The (0001) surface of α-quartz SiO2 in P3121 (7.4 Å film) was studied in r2SCAN, where its calculated minimum direct energy gap equals 4.035 eV. When bulk SiO2 (P42/mnm) is measured, the optical gap is 8.75 eV (single crystal, 290 K, optical absorption threshold).
Within HSE06@PBE, the (112̄0) surface of ordered Ga₀.₅Al₀.₅N in R3m (4.7 Å thick layer) is found to have a calculated minimum direct energy gap of 2.545 eV.
Within HSE06@PBE, the (010) surface of Na₅LiC₆ in Imm2 (18.2 Å thick layer) is found to have a calculated minimum direct energy gap of 4.547 eV.
A (0001) slab of Ge₃N₄ (roughly 8 Å in thickness, outermost N sites occupied by Sb) was studied in PBE+D3, where its calculated minimum direct energy gap equals 0.720 eV.
Bi2InSbS2Te4 in Pm was studied in HSE06@PBE, where its calculated minimum direct energy gap equals 0.847 eV.
ordered GeS₀.₇₅Se₁.₂₅ in C2 was studied in AM05, where its calculated minimum direct energy gap equals 1.906 eV.
The (110) surface of ordered Sn₀.₅Si₀.₅C in I4̄2d (10.1 Å thick layer) was studied in HSE06@PBE, where its calculated minimum direct energy gap equals 1.361 eV.
The (0001) surface of beta-Sn₃N₄ (5.2 Å thick layer) was studied in PBEsol (remark: doubtful: the gap is so narrow that the bands may be crossed or inverted), where its calculated minimum direct energy gap equals 0.225 eV. In experiments on bulk Sn3N4 (γ, spinel, Fd-3m), the band gap is 1.55 eV.
The (0001) surface of hexagonal diamond Sn in P63/mmc (3.8 Å film, hydrogen-capped) was studied in PBE, where its calculated minimum direct energy gap equals 0.709 eV. As measured, bulk Sn (α (gray tin), Fd-3m) has a band gap of 0.0 eV (zero-gap).
The (11-20) surface of CdZn4S4Te in R3m (6.0 Å film) was studied in PBE+D3(BJ), where its calculated minimum direct energy gap equals 2.129 eV.
Within PBEsol, the (100) surface of Ga₃N₂As in Imm2 (6.9 Å thick layer) is found to have a calculated minimum direct energy gap of 1.461 eV.
AgCuS in Cmcm was studied in PBEsol (remark: doubtful: the gap is so narrow that the bands may be crossed or inverted), where its calculated minimum direct energy gap equals 0.372 eV. Measurements on AgCuS (room-temperature orthorhombic (beta), Cmc21) find a band gap of 0.9 eV (optical diffuse reflectance).
The (0001) surface of ilmenite-type MgSnO₃ in R3̄ (4.7 Å thick layer) was studied in LDA, where its calculated minimum direct energy gap equals 3.214 eV.
A (100) film of SrZnPF (about 8 Å thick) was studied in HSE06@PBE, where its calculated minimum direct energy gap equals 2.003 eV.
Within PBEsol, the (110) surface of vacancy-ordered double perovskite Cs₂PtBr₆ (15.0 Å thick layer) is found to have a calculated minimum direct energy gap of 1.262 eV. In experiments on bulk Cs2PtBr6 (Fm-3m), the optical gap is 1.88 eV (powder).
Within HSEsol, a sheet of 2H-SnS2 in P-3m1 (5 layers) is found to have a calculated minimum direct energy gap of 2.409 eV. Experiment gives bulk SnS2 (CdI2 type, P-3m1) a smallest direct gap of 2.88 eV (single crystal, forbidden direct transitions, optical absorption).